{"compound": "Hg₅CdS₆", "space_group": "C2", "system": "wavelength: 193", "method": "HSE06 with independent particles", "absorption coefficient α at λ = 193 nm from the HSE06 band structure [per μm]": 113.60, "ε∞ (HSE06-IPA)": 5.80}
{"compound": "InSiAs", "space_group": "Imm2", "method": "r2SCAN+rVV10", "computed energy band gap [eV]": 0.82}
{"compound": "BiInO₃", "space_group": "Pbam", "system": "NM calculation", "method": "r2SCANh", "computed minimum direct band gap [eV]": 3.92, "D_calc [g/cm^3]": 8.70}
{"compound": "fluorite-type CuAl₂", "method": "phonons alone in PBEsol, at 300 K", "electron MFP at room temperature [nm]": 24.5}
{"compound": "Co₃Ti₁₅N₁₁", "space_group": "P4/mmm", "method": "r2SCAN", "intermediate-to-maximum principal plasma frequency ratio": 1, "solar absorption efficiency of a flat surface [%]": 37, "T_vis (daylight, 200 nm thick film) [%]": 0.00, "plasmonic figure of merit −ε′/ε″ at 555 nm": 0.09, "R(555 nm) [%]": 42, "reflectance contrast between polarisations at 555 nm [points]": 9}
{"compound": "Zn₂InOF₅", "space_group": "Pmn2₁", "method": "r2SCAN+rVV10", "volume per atom [Å3/atom]": 12.2}
{"compound": "alpha-SnSe", "system": "wavelength: 580, thickness: 500, diameter: 5, bias: 0, gap: HSE06, bands: semilocal", "method": "HSE06, with r2SCAN's spin-orbit correction", "computed photodiode band gap [eV]": 1.15}
{"compound": "RbInTe₂", "space_group": "I4/mcm", "method": "r2SCAN+rVV10", "D_calc [g/cm^3]": 5.27, "energy relative to the most stable decomposition products [meV atom⁻¹]": -83, "cohesion energy [eV/atom]": 3.02}
{"compound": "Tl2ZnSiTe4", "space_group": "I-42m", "method": "HSE06", "volume per atom [Å3/atom]": 31.4}
{"compound": "SrSnO₃", "space_group": "R3̄", "method": "r2SCAN+rVV10", "heat of formation [eV/atom]": -2.49}
{"compound": "CuTiO₃", "space_group": "Imm2", "method": "Meep, on r2SCAN+U with the gap of HSE06", "extinction ratio of the wire grid at 193 nm [dB]": 27.2, "transmission of the wire grid at 193 nm [%]": 28}
{"compound": "Sc4NbP5", "space_group": "I4/mmm", "method": "r2SCAN", "computed energy band gap [eV]": 0.00}
{"compound": "AlGe₃Sb(100) surface", "space_group": "Pnma", "method": "r2SCAN+rVV10", "surface energy σ [J/m^2]": 0.80}
{"compound": "Na₃Co₄As₄", "space_group": "I4̄3m", "method": "r2SCAN", "heat of formation [eV/atom]": -0.33}
{"compound": "Li₃Nb₅O₁₄", "space_group": "R3", "method": "HSE06", "computed energy band gap [eV]": 4.72}
{"compound": "Ru₂Ir₃Be", "space_group": "P4/mmm", "method": "r2SCAN", "computed energy band gap [eV]": 0.00}
{"compound": "Si17C18", "space_group": "Cm", "method": "r2SCAN", "volume per atom [Å3/atom]": 10.2}
{"compound": "CuAl₃Sb₂Te₂", "space_group": "P4̄m2", "method": "r2SCAN", "lattice contribution to the thermal conductivity along a at room temperature (Boltzmann transport, r2SCAN functional) [W/(m·K)]": 16.07, "component of the lattice thermal conductivity tensor along b at room temperature (DFT-r2SCAN, BTE) [W/(m·K)]": 16.07, "lattice thermal conductivity along [001] at room temperature obtained by solving the BTE with r2SCAN force constants [W/(m·K)]": 8.64, "phonon MFP at 50% of cumulative κL at room temperature from the Boltzmann transport equation with r2SCAN [nm]": 121.1, "direction-averaged phonon thermal conductivity of the isotopically pure crystal at room temperature from the Boltzmann transport equation with r2SCAN [W/(m·K)]": 14.01, "four-phonon contribution to the total scattering rate of heat-carrying phonons at room temperature (BTE, r2SCAN) [%]": 17.0}
{"compound": "As₂Te₂Se", "space_group": "P2₁/c", "method": "HSE06", "computed energy band gap [eV]": 1.45, "measured": "As2Te2Se (amorphous): optical gap 0.89 eV (optical absorption edge)"}
{"compound": "Cu₃GaS₄(102) surface", "space_group": "I4̄2m", "method": "r2SCAN", "workfunction [eV]": 5.83}
{"compound": "RbLuZnF6", "space_group": "Pnma", "method": "PBE0", "remark": "without LO-TO splitting", "highest phonon wavenumber at q = 0 (without LO–TO splitting) [1/cm]": 509}
{"compound": "YHfPd6", "space_group": "Fm-3m", "system": "(110) surface", "method": "r2SCAN", "surface energy σ [J/m^2]": 1.84}
{"compound": "Ga₂S₃(0001) surface", "space_group": "R3̄m", "method": "r2SCAN+rVV10", "IP [eV]": 6.87}
{"compound": "Mo₃C₂(031) surface", "space_group": "Pnnm", "method": "r2SCAN", "workfunction [eV]": 4.24}
{"compound": "MgTi(PO₄)₂(112̄) surface", "space_group": "C2/m", "method": "r2SCAN", "surface energy σ [J/m^2]": 0.63}
{"compound": "CuPt-ordered In₀.₅Ga₀.₅P", "system": "bands: hse06, direction: fastest, kelvin: 300, field: 20, length: 50", "method": "ensemble Monte Carlo (on r2SCAN's valleys corrected by HSE06)", "peak drift velocity vp of electrons [10⁷ cm/s]": 2.19, "applied field needed to bring electrons to 90% of their highest drift velocity [kV/cm]": 11, "field E_peak of maximum electron drift velocity [kV/cm]": 16, "percentage fall in electron velocity from its maximum on doubling the field [%]": 26, "drift velocity of electrons in an electric field of 20 kV/cm [10⁷ cm/s]": 2.08, "average energy per electron in an electric field of 20 kV/cm [eV]": 0.259}
{"compound": "GaGeCN", "space_group": "P3m1", "method": "r2SCAN", "heat of formation [eV/atom]": -0.10}
{"compound": "Gd2W2O9", "space_group": "P21/c", "system": "(10-2) surface", "method": "r2SCAN", "surface energy σ [J/m^2]": 0.68}
{"compound": "Sr₃PbHf₄Ge₄O₂₀", "space_group": "C2", "system": "temperature: 300", "method": "Boltzmann equation in the hybrid HSE06", "mode-averaged phonon linewidth normalized by frequency at room temperature with the HSE06 hybrid functional [%]": 3.6, "coherence fraction κC/κL at room temperature (HSE06, BTE) [%]": 40.62}
{"compound": "Sn2SbO6", "space_group": "P42/mnm", "system": "(210) surface", "method": "r2SCAN", "surface energy σ [J/m^2]": 0.82}
{"compound": "TiRuRhAl(100) surface", "space_group": "F4̄3m", "method": "r2SCAN", "surface energy σ [J/m^2]": 2.98}
{"compound": "TaVO₅", "space_group": "P2₁/c", "method": "r2SCAN+U+rVV10", "volume per atom [Å3/atom]": 15.8, "measured": "TaVO5 (Pnma): volume 16.19 Å³/atom (diffraction)"}